Calculated properties

orthorhombic ScB5P6 in Amm2; GGA-PBE; N(E) within ~0.4 eV of EF 0.237 states/eV per atom
wurtzite MgO in P6_3mc, shear strain of +3% between the [11-20] and [1-100] directions; GGA-PBE; strain energy 1.670 meV atom⁻¹; shear stress τ 1.404 GPa
rhombohedral ordered Sn0.125Ge0.125Si0.75 in R3m; GFN1-xTB (tight binding); mean atomic volume 23 Å3/atom
trigonal NiPt2Co in P3m1, -3% (0001) biaxial strain; GGA-PBEsol; magnetization M 0.8 μB/atom
tetragonal In2O2Te in I4/mmm; r²SCAN; formation enthalpy -1.1 eV/atom
trigonal InCu in P-3m1; GGA-PBEsol; N(E) within ~0.2 eV of EF 0.356 states/eV per atom
SrZnF4 in Cmc21; GGA-PBEsol; bulk modulus B 71 GPa
CdSn2O5 in Cmcm, -1.5% biaxial strain in the (001) plane; PBE0; computed Eg^dir 2.846 eV
rhombohedral AgW3 in R-3m; GGA-PBE; N(E) within ~0.2 eV of EF 0.577 states/eV per atom; avg. Fermi velocity vF 4.739 10⁵ m/s
rhombohedral AlGaO3 in R3c; MS2; computed Eg^dir 4.329 eV [expt.: AlGaO3 (alloy, R-3c): band gap 6.45 eV (film, XPS energy-loss onset)]
Ti4MoN5 in R-3m, +1% biaxial strain in the (0001) plane; PET-OMat-S (machine-learned potential); strain energy 2.316 meV atom⁻¹; mean in-plane normal stress in the tension-positive convention 3.811 GPa
Os in P63/mmc; GGA-PBE; mean atomic volume 14 Å3/atom [expt.: volume 13.98 Å³/atom (diffraction)]
LiY2ZnIn2 in P-6m2; PET-OMat-S (machine-learned potential); lowest zone-center optical phonon frequency (negative if imaginary) -52.71 cm^-1
A-site-ordered perovskite Ti4Cu3CaO12; GGA-PBE; max. atomic spin moment ms 0.556 μB [expt.: ordered moment 0.796 μB (for Cu, 2 K, four-circle neutron diffraction)]
InAl2 in I4/mmm, at 4 GPa; GGA-PBEsol; ΔV/V -5.573 %
rhombohedral AlGaNP in R3m, external pressure of 2.5 GPa; r²SCAN (remark: without LO-TO splitting); highest optical phonon frequency at Γ 570 cm^-1
TaS2, atomically thin sheet; r²SCAN; vacuum work function 5.1 eV
InGaNAs in P3m1; PET-MAD-S 1.6 (machine-learned potential) (remark: without LO-TO splitting); highest optical phonon frequency at Γ 504 cm^-1
tetragonal PdPtV6 in P4/mmm; r²SCAN; N(E) within ~0.2 eV of EF 1.175 states/eV per atom
cubic Mn2NiSe4 in Fd-3m, uniaxially strained by -0.75% along [001]; GGA-PBE (remark: doubtful); N(E) within ~0.4 eV of EF 0.560 states/eV per atom; spin polarization P close to the Fermi level 20.33 %; max. atomic spin moment ms 3.175 μB; strain energy 0.267 meV atom⁻¹; tension-positive uniaxial stress -0.561 GPa
monoclinic AlIn6As7 in Cm, +1.6% axial strain along [100] at fixed cross-section; MACE-MPA-0 (machine-learned potential); strain energy 1.721 meV atom⁻¹; tension-positive uniaxial stress 1.182 GPa
orthorhombic ordered AlP0.75As0.25 in Amm2, uniaxially strained by +1.2% along [010]; GGA-PBEsol; mean atomic volume 21 Å3/atom
cubic Ge3Sb4 in Fd-3m; GGA-PBE; ρ 5.692 g/cm³; avg. NN distance rNN 2.747 Å; unit-cell parameter a 11.80 Å; mean distance between the antimony site and the 4 closest atoms 2.828 Å
HfVS4 in P-6m2, spins ferromagnetic; GGA-PBEsol; magnetization M 0.1 μB/atom